Computed values

formula, symmetry, case, functional, remark, result, measured
CsTiV2O7, P2/c, -, r²SCAN, -, largest spin moment on one atom 0.530 μB, -
CdCoSe2, Cm, -, LDA, -, largest spin moment on one atom 1.745 μB, -
Co₃Li₃TeO₈, "C2/m, no. 12", -, PBE+U, -, largest spin moment on one atom 3.030 μB, -
VBaO₃, "Pm3̄m, no. 221", -, LDA, doubtful, largest spin moment on one atom 0.243 μB, -
NbNiBa₂O₆, "Fm3̄m, no. 225", -, PBE+U, -, largest spin moment on one atom 1.680 μB, -
H₄MnO₂Cl₂, "C2/m, no. 12", -, HSEsol, -, largest spin moment on one atom 4.582 μB, -
H₂NiO₂, "C2/m, no. 12", -, PBE0, -, largest spin moment on one atom 1.740 μB, "H2NiO2 (beta, brucite type, P-3m1): ordered moment 2 μB (powder, for Ni, neutron diffraction)"
V₄Cr₃CaO₁₂, "P1̄, no. 2", -, r²SCAN, -, largest spin moment on one atom 3.570 μB, -
NiMgCl₄, -, nanosheet, r2SCAN+rVV10, -, largest spin moment on one atom 1.607 μB, -
InCrO3, R3c, "+2% biaxial strain in the (10-10) plane, other dimensions held", GGA-PBE, -, "largest spin moment on one atom 2.454 μB; energy relative to the unstrained cell 9.097 meV/atom; mean in-plane stress, positive in tension 6.925 GPa", "unstrained InCrO3 (Pnma): ordered moment 2.5 μB (for Cr, 1.5 K, neutron powder diffraction)"
K2NbVO6, P4/mmm, -, PBE+U, -, largest spin moment on one atom 0.000 μB, -
CsVBr3, P63/mmc, +3% biaxial strain in the (10-10) plane, GGA-PBE, not the ground state, largest spin moment on one atom 3.171 μB, "unstrained CsVBr3 (P63/mmc): ordered moment 1.87 μB (for V, at a low temperature, by neutron scattering)"
Sn₃NiBa₅O₁₂, "P31m, no. 157", -, r²SCAN, -, largest spin moment on one atom 1.540 μB, -
LaY3Ni4Si4, P4mm, -, GGA-PBE, -, largest spin moment on one atom 0.020 μB, -
Gd₂CuO₄ (gadolinium cuprate), "P2₁/c, no. 14", -, PBE+U, -, largest spin moment on one atom 6.840 μB, -
NiNa₅SC₂, "P4/mmm, no. 123", -, GGA-PBEsol, -, largest spin moment on one atom 0.245 μB, -